First-principles data

formula  symmetry  theory  average volume per atom [A^3/atom]  measured
BaCaZrTiO6  P4mm  SevenNet-0 (machine-learned potential)  14  -
Ag  I4/mmm  PBEsol  17  Ag (Fm-3m): volume 17.06 Å³/atom (diffraction)
Sr2AsI  R-3m  rev-vdW-DF2  36  -
C4H4Cl2HgN2O  P21/c  rVV10  13  volume 13.60 Å³/atom (295 K, diffraction)
Sr3Rh7Cu2  R-3m  PET-OMat-S (machine-learned potential)  18  -
SnPt3Te8  P2/m  PBEsol  25  -
TlCdF3  Pm-3m  MS1  18  -
Ge5Se7  C2/m  SevenNet-0 (machine-learned potential)  26  -